GeSi$_{2}$O$_{6}$ in C222 ((001) biaxial strain, ε = -0.8%) was studied in HSE06@PBE, where its computed minimum direct band gap equals 6.700 eV.
Within HSE06+D3(BJ), HfO$_{3}$ (hafnium oxide) in Cmcm ((010) biaxial strain, ε = +1%) is found to have a computed minimum direct band gap of 5.526 eV and a median photon energy hν for optical transitions of 11.88 eV.
HfZrSn$_{2}$S$_{8}$ (hafnium zirconium tin sulfide) in C2/m ((001) biaxial strain, ε = +1.2%) was studied in HSE06@PBE, where its computed minimum direct band gap equals 1.113 eV.
Within HSE06 hybrid DFT, HfGeN$_{2}$O in Cc (-1.5% biaxial (001) strain at constant perpendicular cell length) is found to have a computed minimum direct band gap of 4.944 eV, a strain energy of 5.961 meV/atom and a mean in-plane stress (negative in compression) of -3.486 GPa.
SnPb$_{4}$Se$_{5}$ (tin lead selenide) in R-3m (uniaxially strained by -1.2% along [1-100]) was studied in HSE06 hybrid DFT, where its computed minimum direct band gap equals 0.544 eV.
Within GW (G₀W₀@PBE), NiAs-type magnesium sulfide in P6$_{3}$/mmc is found to have a computed minimum direct band gap of 5.015 eV.
Y4PdO7 in C2/m was studied in HSE06 hybrid DFT, where its computed minimum direct band gap equals 2.934 eV.
C$_{18}$H$_{10}$Cl$_{2}$O$_{2}$S$_{2}$ in P-1 (uniaxially strained by +0.75% along [100]) was studied in rVV10, where its computed minimum direct band gap equals 1.254 eV. Experimentally, unstrained C18H10Cl2O2S2 (P-1) has an optical gap of 2.08 eV (295 K, optical spectroscopy).
Within HSE06+D3, C$_{6}$H$_{8}$O$_{4}$ in P1 (at a pressure of 1 GPa) is found to have a computed minimum direct band gap of 4.895 eV and a directionally averaged hole effective mass (harmonic mean) of 4.183 m_0.
La$_{5}$AgS$_{8}$ (lanthanum silver sulfide) in I-4 (+1.6% biaxial (100) strain at constant perpendicular cell length) was studied in vdW-DF-C09, where its computed minimum direct band gap equals 1.829 eV.
C8H7BrO2 in P-1 was studied in rVV10 (remark: doubtful: the cell isn't fully relaxed), where its computed minimum direct band gap equals 2.260 eV.
KCu$_{2}$AsO$_{4}$ in I222 was studied in rMS-RPBEl (remark: doubtful: it relaxed to a cell whose proportions differ from the given one's by over 8%), where its computed minimum direct band gap equals 1.252 eV.